TaNb3Cr8 (P-4m2) was studied in r²SCAN+rVV10 (remark: doubtful: it includes the strain energy of another functional's geometry), where its energy of mixing ΔE_mix (reference states: TaCr2 and NbCr2, both in space group Fd-3m) equals 0.077 meV per atom.
Within HISS, Ru3Zn (P-6m2) (+1% biaxial strain in the (10-10) plane) is found to have a theoretical band gap of 0.0 eV.
Sr2CdI6 (P-31m) (at 1.5 GPa) was studied in HSE06+BSE, where its BSE refractive index at 589 nm equals 2.266.
Within HSE06, CdGa4P4Se (R3m) (on the lattice of CdAl4P4Se) is found to have a theoretical smallest valence-to-conduction band gap at the same k-point of 2.113 eV.
RbLi2AsBr6 (R-3) was studied in PBE0, where its theoretical band gap equals 4.6 eV.
Within MACE-MPA-0 (machine-learned potential), CoNi3Cu2 (P2/m) (remark: without LO-TO splitting) is found to have a highest Γ-point phonon frequency of 257 cm⁻¹.
Within PBEsol, Cu7Si (Fm-3m) is found to have a λ of 0.193 and an electron MFP at 300 K of 19.30 nm.
Sr2Ca2Cd2As2SbP (Cm) was studied in HISS+SOC, where its theoretical band gap equals 1.4 eV.
Within r²SCAN, CoAsTe (Pmn2_1) is found to have a density ρ of 7.873 g/cm³, a mean nearest-neighbour distance of 2.420 Å, a unit-cell parameter a of 3.721 Å, a lattice constant b of 4.956 Å, a lattice parameter c of 5.980 Å and a mean Co-site bond distance (CN = 6) of 2.458 Å.
Within BEEF-vdW, PdSn (Cmcm) is found to have a ΔHf of -0.4 eV atom⁻¹.
In experiments on K3AgO2 (P212121), the volume is 21.24 Å³/atom (diffraction). Within PBEsol, K3AgO2 (Ibam) is found to have an average volume per atom of 20 A^3/atom.
Mg2ScWSO5 (P1) was studied in PBEsol, where its average DOS within approximately ±0.4 eV of the Fermi level equals 0.445 states/eV per atom, its Hill-averaged shear modulus GH equals 56.50 GPa, its Young's modulus (Voigt–Reuss–Hill average) equals 149.6 GPa, its highest zone-center phonon frequency of the computed cell equals 708.5 cm⁻¹, its energy of mixing ΔE_mix (reference states: Mg2ScWO6 and Mg2ScWS6, both in space group R3) equals 70.39 meV per atom and its polycrystalline Poisson's ratio ν (Hill average) equals 0.324.
Within PET-OMat-S (machine-learned potential), HfV3P2 (I4mm) (remark: without LO-TO splitting) is found to have a highest Γ-point phonon frequency of 411 cm⁻¹.
InAlPAs (P3m1) (-1.5% uniaxial strain along [1-100]) was studied in PET-OMat-S (machine-learned potential), where its average volume per atom equals 25 A^3/atom.
Within rVV10, RuAlCl6 (R-3m) (+2% uniaxial strain along [0001]) (remark: not the ground state) is found to have a net spin moment of 0.0 μ_B/atom.
Mg4STe3 (Cm) (+1% biaxial strain in the (001) plane) was studied in PET-OMAD-S (machine-learned potential), where its average volume per atom equals 30 A^3/atom.